First-principles data

compound & symmetry & case & measured & method & refractive index at 589 nm including excitonic effects \\
\hline
Sr$_2$CaO$_3$ & P$\bar{3}$m1, #164 & - & - & G0W0+BSE & 1.958 \\
GaAl$_2$N$_3$ & P$\bar{3}$m1, #164 & pressurized to 2 GPa & GaAl2N3 (alloy, P63mc): refractive index 2.211 (film, along c, prism coupling at 632.8 nm) & HSE06+BSE & 2.435 \\
GaSbO$_3$ & R3m, #160 & - & - & HSE06+BSE & 2.305 \\
FrKI$_2$ & R$\bar{3}$m, #166 & ε$_{biax}$ = -3% in the (0001) plane & - & HSE06+BSE & 1.955 \\